Task: estimate the PET-OMat-S (machine-learned potential) result for NbGaC2 [P63mc, no. 186] (with the lattice vectors of GaVC2) (remark: without LO-TO splitting).
Answer: highest zone-center phonon 841 cm-1

Task: estimate the GGA-PBE result for Cu3Pt2 [R-3m, no. 166] ((11-20) plane strained biaxially by +2%, remaining dimensions unchanged) (remark: doubtful).
Answer: mean in-plane stress, positive in tension 7.604 GPa

Q: What does GGA-PBEsol give for In3YN4 [R-3m, no. 166] (remark: doubtful: it includes the strain energy of another functional's geometry)?
A: The formation energy is -0.54 eV/atom.

Q: What does LDA give for Ag2KPS4 [I-42m, no. 121] (under an applied pressure of 6 GPa)?
A: The electron effective mass is 0.23 m_e.

Q: What does GGA-PBE give for GeTaCSn [Pmm2, no. 25]?
A: The formation energy is 0.55 eV/atom.

Q: What does HSE06@PBE give for rhombohedral NbKO3 [R3m, no. 160] (under biaxial strain of -0.8% in the (0001) plane)?
A: The calculated smallest direct gap is 5.062 eV.

Q: What does GGA-PBEsol give for NbYO4 [I-4m2, no. 119]?
A: The lowest optical phonon at the zone centre (negative if imaginary) is -157.5 cm⁻¹.

Q: What does PET-OMat-S (machine-learned potential) give for NiAs-type AlP [P63/mmc] (+1% biaxial strain in the (0001) plane, other dimensions held)?
A: The lowest optical phonon at the zone centre (negative if imaginary) is 147.9 cm⁻¹.

Q: What does LDA give for InGa3P3As [Cm] (-1% biaxial strain in the (001) plane)?
A: The calculated band gap is 0.78 eV.

Q: What does r²SCAN give for Ga8CuY2 [P4/mmm, no. 123] ([100] axis strained uniaxially by -0.5%)?
A: The volume is 18.3 Å³/atom.

Q: What does r²SCAN give for ordered InP0.4As0.6 [C2, no. 5]?
A: The electron effective mass is 0.03 m_e.

Q: What does MACE-MPA-0 (machine-learned potential) give for W2ZnMgO8 [P2, no. 3] (under biaxial strain of -2% in the (001) plane)?
A: The energy relative to the unstrained cell is 6.984 meV/atom and the mean in-plane stress, positive in tension is -5.092 GPa.

Q: What does GGA-PBEsol give for Au3AgO2 [R-3m, no. 166]?
A: The lowest optical phonon at the zone centre (negative if imaginary) is 60.49 cm⁻¹.

Q: What does GGA-PBE give for ordered Ta0.5Nb0.5Co2 [F-43m, no. 216]?
A: The volume is 12.6 Å³/atom.

Task: estimate the rSCAN result for ordered Sn0.5Si0.5O2 [P63, no. 173].
Answer: calculated band gap 3.48 eV

Q: What does HSE06@PBE give for GeSi7 [P-43m] (-2.25% biaxial strain in the (001) plane)?
A: The calculated band gap is 0.74 eV.

Task: estimate the revPBE result for a 2D sheet of MoO3 (-0.8% equibiaxial in-plane strain).
Answer: electron affinity 6.58 eV

Experimentally, Th3Si2 (P4/mbm) has a volume of 25.50 Å³/atom (diffraction).
Task: estimate the GGA-PBEsol result for Th3Si2 [P4/mbm, no. 127].
Answer: volume 24.7 Å³/atom

Q: What does WC give for AgLi3 [Fm-3m, no. 225]?
A: The volume is 16.2 Å³/atom.

Task: estimate the GGA-PBE result for RbO4Cl [F-43m, no. 216] (under biaxial strain of -1.2% in the (001) plane).
Answer: energy relative to the unstrained cell 0.539 meV/atom and mean in-plane stress, positive in tension -0.272 GPa

Q: What does MACE-MPA-0+D3(BJ) (machine-learned potential) give for ordered CaSe0.75Te0.25 [Cm, no. 8]?
A: The volume is 37.2 Å³/atom.

As measured, Cd0.5Zn0.5S0.5Se0.5 (wurtzite, P63mc) has a band gap of 2.45 eV (film, 300 K, optical transmission).
Task: estimate the HSE06@PBE result for ZnCdSSe [Pm] (+1% uniaxial strain along [010]).
Answer: calculated smallest direct gap 1.870 eV

Task: estimate the RPBE result for BaFe2HfO6 [R32] (remark: doubtful: it includes the strain energy of another functional's geometry).
Answer: formation energy -1.72 eV/atom

Q: What does PET-OMAD-S (machine-learned potential) give for IrPd2Au3 [C2/m]?
A: The lowest optical phonon at the zone centre (negative if imaginary) is 74.79 cm⁻¹.

When unstrained ZrSi2 (Cmcm) is measured, the volume is 16.79 Å³/atom (diffraction).
Task: estimate the PET-OMAD-S (machine-learned potential) result for C49 ZrSi2 (under biaxial strain of +1.2% in the (001) plane).
Answer: volume 16.6 Å³/atom

Task: estimate the optB88-vdW result for ordered W0.5Mo0.5N [P3m1, no. 156] (P3m1 chemical order, 12% hetero-pairs).
Answer: density of states within about 0.4 eV of the Fermi level 0.407 states/eV per atom

In experiments on unstrained Cu (Fm-3m), the volume is 11.81 Å³/atom (diffraction).
Q: What does EAM (force field) give for hcp Cu [P63/mmc, no. 194] (under biaxial strain of +2% in the (0001) plane)?
A: The volume is 12.1 Å³/atom.

When Si (diamond structure, Fd-3m) is measured, the band gap is 1.11 eV.
Q: What does PBE0 give for 4H-Si?
A: The calculated band gap is 1.82 eV.

Q: What does GGA-PBEsol give for BaSrZr2O6 [Pmm2]?
A: The electron effective mass is 0.57 m_e.

Task: estimate the MACE-MPA-0 (machine-learned potential) result for SiNbO4 [R-3m, no. 166] (remark: without LO-TO splitting).
Answer: highest zone-center phonon 609 cm-1

Task: estimate the LDA result for In3AlO6 [R3] (+1.6% biaxial strain in the (0001) plane, other dimensions held).
Answer: calculated band gap 1.67 eV

Q: What does LDA give for AgPtMo2 [Pmm2, no. 25] ([010] axis strained uniaxially by -2.4%)?
A: The lattice constant a is 2.711 Å, the lattice constant b is 4.378 Å, the lattice constant c is 5.001 Å, the density is 13.85 g/cm³, the mean distance to the nearest neighbour is 2.675 Å and the shortest distance from Ag to its first shell of neighbours is 2.687 Å.